r²SCAN run on Sr2ScMoO6 [P21/c, no. 14] finished: volume = 12.9 Å³/atom
r²SCAN run on Hg2CdTe2Se [P3m1, no. 156] finished: volume = 33.2 Å³/atom
r²SCAN run on Mg2HgS3 [Cmc21, no. 36] finished: volume = 23.7 Å³/atom
r²SCAN run on Zr4Co7Ge6 [Im-3m, no. 229] finished: volume = 14.2 Å³/atom
r2SCAN+rVV10 run on TlCuHf2Se5 [Cmcm] finished: volume = 24.5 Å³/atom
r²SCAN run on Cu2ZnGeTeS3 [Cm, no. 8] finished: volume = 20.5 Å³/atom
r2SCAN+rVV10 run on CsV5Se8 [C2/m, no. 12] finished: volume = 21.8 Å³/atom
r2SCAN+U run on CoCN2 [P63/mmc, no. 194] finished: volume = 10.5 Å³/atom; vs measured: volume 10.49 Å³/atom (293 K, diffraction)
r²SCAN run on Mg5CdS6 [P31m, no. 157] finished: volume = 23.1 Å³/atom
r²SCAN run on Ca4CeN4 [C2/m] finished: volume = 17.8 Å³/atom
r2SCAN+rVV10 run on C2H6O2Se [C2/c] finished: volume = 9.5 Å³/atom; vs measured: volume 10.22 Å³/atom (243 K, diffraction)
r2SCAN+rVV10 run on Hf3Sn [Cmcm, no. 63] finished: volume = 21.2 Å³/atom
r2SCAN+rVV10 run on Ca3Au4 [R-3, no. 148] finished: volume = 22.7 Å³/atom
r2SCAN+rVV10 run on CsPr(CO3)2 [C2/c, no. 15] finished: volume = 15.2 Å³/atom; vs measured: CsPr(CO3)2 (P-1): volume 14.95 Å³/atom (diffraction)
r²SCAN run on Ca3Cu4Sn4 [Immm, no. 71] finished: volume = 21.4 Å³/atom
r²SCAN run on SmPdSn [Pnma, no. 62] finished: volume = 22.9 Å³/atom; vs measured: volume 22.48 Å³/atom (diffraction)
r²SCAN run on LiBa4CuO4(CO3)2 [I-42m] finished: volume = 14.1 Å³/atom
r2SCANh run on Al2AsP [P-4m2, no. 115] finished: volume = 21.6 Å³/atom
HSE06 run on LuBi3O6 [R-3, no. 148] finished: volume = 17.2 Å³/atom
r²SCAN run on Pd3Sb [Pmmn, no. 59] finished: volume = 16.3 Å³/atom
r²SCAN run on Hg5Te4Se [R3m, no. 160] finished: volume = 34.3 Å³/atom
r2SCANh run on BiIn31O48 [R3, no. 146] finished: volume = 12.7 Å³/atom
r2SCAN+rVV10 run on Cd2ZnS3 [Cmc21, no. 36] finished: volume = 23.0 Å³/atom
r2SCAN+rVV10 run on antiperovskite Yb3SnO [Pm-3m] finished: volume = 21.2 Å³/atom; vs measured: volume 22.63 Å³/atom (diffraction)